{"formula": "Cs2SiSe4", "sg": "C2/m", "xc": "DFT-r2SCAN", "V/N [Å³/atom]": 36.5, "observed": "volume 35.12 Å³/atom (298 K, diffraction)"}
{"formula": "orthorhombic PbZrO3", "xc": "DFT-r2SCAN", "V/N [Å³/atom]": 14.4, "observed": "volume 14.27 Å³/atom (100 K, diffraction)"}
{"formula": "AgAuGa2Te2Se2", "sg": "C2", "xc": "r2SCAN+rVV10", "V/N [Å³/atom]": 27.0}
{"formula": "Cd4ZnS5", "sg": "R3m, rhombohedral", "xc": "r2SCAN+rVV10", "V/N [Å³/atom]": 23.9}
{"formula": "TmP5", "sg": "P2_1/m, monoclinic", "xc": "r2SCAN+rVV10", "V/N [Å³/atom]": 19.6}
{"formula": "Cd2ZnTe2Se", "sg": "Cmc21", "xc": "HSE06+D3", "V/N [Å³/atom]": 29.3}
{"formula": "Ta2AlC MAX phase", "sg": "P63/mmc", "case": "no spin", "xc": "DFT-r2SCAN", "V/N [Å³/atom]": 14.3}
{"formula": "MgZn4Te5", "sg": "P3m1, trigonal", "xc": "r2SCAN+rVV10", "V/N [Å³/atom]": 29.1}
{"formula": "Cu6GaO8", "sg": "Fm-3m, cubic", "xc": "r2SCANh", "V/N [Å³/atom]": 12.1}
{"formula": "LaZnGe", "sg": "P6_3/mmc, hexagonal", "xc": "DFT-r2SCAN", "V/N [Å³/atom]": 23.1}
{"formula": "GaZr4N3", "sg": "P6_3/mmc, hexagonal", "xc": "DFT-PBEsol", "V/N [Å³/atom]": 13.8}
{"formula": "CaFeO(AsO4)", "sg": "P-1, triclinic", "xc": "r2SCAN+U", "V/N [Å³/atom]": 12.1}
{"formula": "HfNbN2", "sg": "P4/mmm, tetragonal", "xc": "r2SCAN+rVV10", "V/N [Å³/atom]": 11.1}
{"formula": "Li5Fe7O12", "sg": "C2", "xc": "r2SCAN+U", "V/N [Å³/atom]": 9.1}
{"formula": "tri-α-PbO2-type ZnTa2O6", "xc": "DFT-HSE06", "V/N [Å³/atom]": 11.4, "observed": "volume 11.32 Å³/atom (diffraction)"}
{"formula": "Ba3Rh(CN)3", "sg": "P6_3/m, hexagonal", "xc": "DFT-r2SCAN", "V/N [Å³/atom]": 21.6}
{"formula": "Na6MgAl4Si13O36", "sg": "C2, monoclinic", "xc": "DFT-r2SCAN", "V/N [Å³/atom]": 10.1}
{"formula": "Bi3TeS6", "sg": "P2_1/m, monoclinic", "xc": "r2SCAN+rVV10", "V/N [Å³/atom]": 27.1}
{"formula": "Ba9In3O2", "sg": "P-3m1, trigonal", "xc": "r2SCAN+rVV10", "V/N [Å³/atom]": 36.4}
{"formula": "Rb24La7NbSb16O48", "sg": "Cm, monoclinic", "xc": "DFT-r2SCAN", "V/N [Å³/atom]": 21.2}
{"formula": "CuAl3P2Se2", "sg": "P-4m2, tetragonal", "xc": "r2SCAN+rVV10", "V/N [Å³/atom]": 20.9}
{"formula": "Fe5GaAl2", "sg": "I4/mmm, tetragonal", "xc": "DFT-r2SCAN", "V/N [Å³/atom]": 12.5}
{"formula": "CsBaNbSe4", "sg": "P2_1/m, monoclinic", "xc": "r2SCAN+rVV10", "V/N [Å³/atom]": 34.8}
{"formula": "Y2Si", "sg": "Cmcm, orthorhombic", "xc": "DFT-r2SCAN", "V/N [Å³/atom]": 26.1}